Computed values

KTl2In3Cl6 (C2/m) by r2SCAN+rVV10 → volume 32 Å³ per atom
Mn2Pd3Sb (P-3m1) by r²SCAN → volume 16 Å³ per atom
NbVCu (P2_1/m) by r²SCAN → volume 14 Å³ per atom
NbMo6Cr (Amm2) by r²SCAN → volume 15 Å³ per atom
C7H6AgNO2 (Pna2_1) by r2SCAN+rVV10 → volume 10 Å³ per atom
Chevrel phase YbMo6Se8 by r²SCAN → volume 21 Å³ per atom
In15SnO24 (R-3) by r²SCAN → volume 13 Å³ per atom
La5NiRe3O16 (P-1) by r2SCAN+U → volume 13 Å³ per atom [experimental value: volume = 12.87 Å³/atom (diffraction)]